DFT results

DFT-PBEsol gives dhcp Co a mass density of 9.442 g/cm^3, a ⟨dNN⟩ of 2.440 Å, a length of lattice vector a of 2.455 Å, a unit cell dimension c of 7.945 Å and a ⟨dNN⟩ (Co site, 12-fold coordination) of 2.447 Å. In experiments on Co (hcp, P63/mmc), the density is 8.86 g/cm³ (293 K).

DFT-PBEsol gives KLaTi2O6 (P4/mmm) (+2.4% biaxial strain in the (001) plane) an average in-plane stress (σxx + σyy)/2 (tensile > 0) of 7.551 GPa.

DFT (LDA) predicts that TiV₂NbO₈ (Pm, No. 6) (+3% uniaxial deformation along [001], cell otherwise fixed) (remark: doubtful: a control may not isolate what it is meant to, or may not be quite as described) has a magnetic moment per atom of 0.21 μB/atom.

PBE+D3 gives ZnF₂ (Fm3̄m, No. 225) (under an applied pressure of 2.5 GPa) a theoretical direct band gap of 4.321 eV. Experiment gives ZnF2 (P42/mnm) at ambient pressure a band gap of 7.0 eV.

DFT-PBE gives CdZnSn₂O₆ (R3, No. 146) (-2.4% isotropic strain within the (0001) plane) a length of lattice vector a of 5.347 Å, a unit cell dimension c of 15.04 Å, a mass density of 6.839 g/cm^3, a ⟨dNN⟩ of 2.069 Å, a shortest Zn nearest-neighbour distance of 2.060 Å and a distance from zinc to the furthest atom in its first coordination sphere of 2.060 Å.

DFT-PBE gives NbN (P6₃mc, No. 186) a density of states N(E) averaged over approximately EF ± 0.2 eV of 0.294 states/eV per atom, an average vF of 3.217 10⁵ m/s and an energy difference ΔE vs. the rock salt (B1) structure of 211.9 meV per atom.

DFT-PBE predicts that Cu₃TaSe₄ (P4̄3m, No. 215) has a ΔHf of -0.52 eV atom⁻¹.

DFT-PBEsol predicts that InGa2P3 (Imm2) (at 1 GPa) has a K0 of 82 GPa.

DFT-PBE gives CoAgSnSb (Pmn2₁, No. 31) a length of lattice vector a of 3.260 Å, a b lattice parameter of 8.746 Å, a unit cell dimension c of 5.547 Å, a mass density of 8.554 g/cm^3 and a ⟨dNN⟩ of 2.655 Å.

r²SCAN+rVV10 gives ScNbSn₄ (I422, No. 97) (+1.5% isotropic strain within the (110) plane) a density of states N(E) averaged over approximately EF ± 0.2 eV of 0.672 states/eV per atom.

DFT-PBE predicts that HfTiN₂O (Cm, No. 8) (shear strain of +1.12% between the [100] and [010] directions) has a theoretical Eg of 1.56 eV.

MACE-MPA-0 (machine-learned potential) predicts that InAl₂Sb₃ (Cm, No. 8) has a V/N of 31.8 A^3/atom.

DFT-PBEsol predicts that TiWO₄ (Cmmm, No. 65) has a density of states N(E) averaged over approximately EF ± 0.2 eV of 0.616 states/eV per atom.

DFT-PBEsol predicts that Li₂InPb (Fm3̄m, No. 225) has a K0 of 37 GPa.

PBE+D3(BJ) gives W₂SSe₃ (P3m1, No. 156) (uniaxially strained by -0.5% along [11̄00]) an energy relative to the unstrained structure of 0.441 meV per atom and a uniaxial stress (tension positive) of -1.177 GPa.

DFT-PBE predicts that a freestanding sheet of MoTe₂ (uniaxially strained by +4.8% along a shortest lattice vector) (remark: without LO-TO splitting) has a top zone-centre optical mode of 276 cm⁻¹.

DFT-PBEsol predicts that Ti₂VCN₂ (C2/m, No. 12) (-1.5% isotropic strain within the (100) plane) has a length of lattice vector a of 5.170 Å, a b lattice parameter of 8.735 Å, a unit cell dimension c of 5.061 Å, a mass density of 5.737 g/cm^3, a ⟨dNN⟩ of 2.048 Å and a shortest Ti nearest-neighbour distance of 2.069 Å.

DFT-PBEsol predicts that DyFeCo₄ (P6̄m2, No. 187) (+1% isotropic strain within the (0001) plane) has a length of lattice vector a of 4.871 Å, a unit cell dimension c of 3.882 Å, a mass density of 9.455 g/cm^3, a ⟨dNN⟩ of 2.463 Å, a shortest Co nearest-neighbour distance of 2.391 Å and a distance from cobalt to the furthest atom in its first coordination sphere of 2.452 Å.

PBE+D3(BJ) predicts that Au₂CuClBr₂ (P3m1, No. 156) (remark: doubtful) has a density of states N(E) averaged over approximately EF ± 0.2 eV of 0.284 states/eV per atom.

DFT-PBE predicts that W₆AlSiC₄ (P6̄m2, No. 187) (+2% uniaxial deformation along [11̄00], cell otherwise fixed) has a density of states N(E) averaged over approximately EF ± 0.4 eV of 0.600 states/eV per atom.

PBE+U predicts that MgEu₄Tl (Fmmm, No. 69) has a magnetic moment per atom of 4.98 μB/atom.

DFT-PBEsol gives InAlO₃ (R3c, No. 161) (-0.5% isotropic strain within the (112̄0) plane) an electron effective mass of 0.29 m₀.

GFN1-xTB (tight binding) gives altaite (PbTe) (+2.4% isotropic strain within the (111) plane) an energy relative to the unstrained structure of 7.677 meV per atom and an average in-plane stress (σxx + σyy)/2 (tensile > 0) of 1.663 GPa.

DFT-PBEsol gives Y₂AlN₃ (Immm, No. 71) a transverse elastic wave velocity in the polycrystal of 4.302 km s⁻¹ and a Debye temperature (elastic) of 613.0 K.

DFT-PBEsol gives K₂TlInO₂Se₂ (Pmm2, No. 25) (shear strain of +1.2% between the [100] and [001] directions) a theoretical Eg of 0.00 eV.

revPBE predicts that Ba₂HfZrO₆ (P4/mmm, No. 123) has a theoretical direct band gap of 3.566 eV.

DFT-PBEsol gives NbPtAl2 (I-4m2) a theoretical Eg of 0.00 eV.

DFT-r2SCAN predicts that BiFe₂AlO₆ (R3, No. 146) (-4.5% isotropic strain within the (0001) plane) has a theoretical direct band gap of 1.244 eV.

DFT-PBEsol gives Y₂PF₃ (Cmmm, No. 65) (under an applied pressure of 4 GPa) (remark: doubtful: two programs disagree under PBEsol) a lowest ω_opt(Γ) (< 0 if imaginary) of -82.50 cm⁻¹.

B3LYP gives zinc-blende CdS (F4̄3m, No. 216) a theoretical Eg of 2.38 eV. When CdS (F-43m) is measured, the band gap is 2.4 eV (zincblende, 300 K, direct).

DFT-PBE gives TiN a V/N of 9.6 A^3/atom. Experiment gives it a volume of 9.49 Å³/atom (diffraction).

r²SCAN+SOC gives La₄BiSb₃ (Pm3̄m, No. 221) a V/N of 35.6 A^3/atom.